Calculated properties

In experiments on FeScO3 (R3c), the ordered moment is 3.71 μB (for Fe, roughly, at 5 K). LiNbO3-type FeScO3 in R3c was studied in r2SCAN+U, where its maximum on-site magnetic moment equals 3.91 μ_B, its saturation magnetisation μ_0M_s equals 0.00 T and its lowest energy among non-FM spin configurations, referenced to FM equals -165 meV per magnetic atom.
Within r2SCAN, a (10-11) slab of TbMn6Sn4Ge2 in P6/mmm is found to have an E_vac − EF of 4.43 eV.
LaLuO3 in Pnma (temperature: 300) was studied in PBEsol, where its largest principal value of the PBEsol BTE lattice thermal conductivity tensor at 300 K equals 2.16 W/m-K, its PBEsol-BTE mean phonon thermal conductivity at 300 K neglecting phonon-isotope scattering equals 2.14 W/m-K, its four-phonon scattering fraction for heat-carrying phonons at 300 K (BTE, PBEsol) equals 24.0 %, its thermal-conductivity-weighted median phonon mean free path Λ50 at 300 K (Boltzmann transport, PBEsol) equals 24.2 nm, its κ_lat (a axis, 300 K, PBEsol BTE) equals 2.10 W/m-K and its lattice thermal conductivity along the b axis at 300 K from the Boltzmann transport equation with PBEsol equals 2.16 W/m-K.
In7Te10 in R32 (temperature: 300, grain: 50) was studied in Boltzmann equation in PET-OMat, on a structure that the potential relaxed and DFT didn't, where its average lattice thermal conductivity at 300 K for a grain size of 50 nm (BTE, machine-learning potential) equals 0.31 W/m-K.
BaCuScS3 in Cmcm was studied in AMSET (on r2SCAN's bands), where its electron mobility in the photodiode equals 21.5 cm2/V·s and its photodiode hole mobility μh equals 17.0 cm2/V·s.
Within r2SCAN+rVV10, ZrBi2 in Pnnm is found to have a mass density of 10.50 g/cm³, an energy relative to competing phases of -29 meV/atom, a cohesion energy of 4.08 eV atom⁻¹ and a density of states at the Fermi level of 0.21 per eV per atom.
Ti8Rh7Al15 in Imm2 was studied in r2SCAN, where its ΔHf equals -0.83 eV atom⁻¹.
Within HSE06, LiMnVO4 in P4122 (temperature: 300, grain: 50) (remark: without scattering by spins) is found to have a κph at 300 K along the most thermally conductive direction, from the BTE at the HSE06 level of 2.06 W/m-K, an average isotopically pure lattice thermal conductivity at 300 K (BTE, HSE06) of 1.97 W/m-K, a 300 K lattice thermal conductivity (LTC) along a from the Peierls–Boltzmann equation using HSE06 of 1.92 W/m-K, a BTE-calculated LTC along the b axis at 300 K using HSE06 of 1.92 W/m-K and a c-axis κl at T = 300 K obtained by solving the BTE at the HSE06 level of 2.06 W/m-K.
Within HSEsol, of the electrons alone, at long wavelengths, ordered Mg0.5Hg0.5Se in Pmn21 is found to have a birefringence magnitude of 0.095 and an index of refraction of 2.523.
Cd4ZnTe5 in I-4 (temperature: 300, grain: 20) was studied in HSE06, where its κph at 300 K along the most thermally conductive direction, from the BTE at the HSE06 level equals 5.25 W/m-K, its average isotopically pure lattice thermal conductivity at 300 K (BTE, HSE06) equals 5.19 W/m-K, its fractional four-phonon scattering rate Γ4/Γ_tot of heat-carrying phonons at 300 K from the HSE06 Boltzmann transport equation (BTE) equals 17.9 %, its κ-weighted median phonon MFP (HSE06, BTE, 300 K) equals 211.9 nm, its 300 K lattice thermal conductivity (LTC) along a from the Peierls–Boltzmann equation using HSE06 equals 5.25 W/m-K and its BTE-calculated LTC along the b axis at 300 K using HSE06 equals 5.25 W/m-K.
La5Ir2 in C2/c was studied in r2SCAN, where its mass density equals 8.35 g/cm³, its energy relative to competing phases equals -2 meV/atom, its cohesion energy equals 5.45 eV atom⁻¹ and its density of states at the Fermi level equals 1.03 per eV per atom.
Ag2HgGeSeS3 in Cm was studied in HSE06, where its calculated Eg^dir equals 1.10 eV.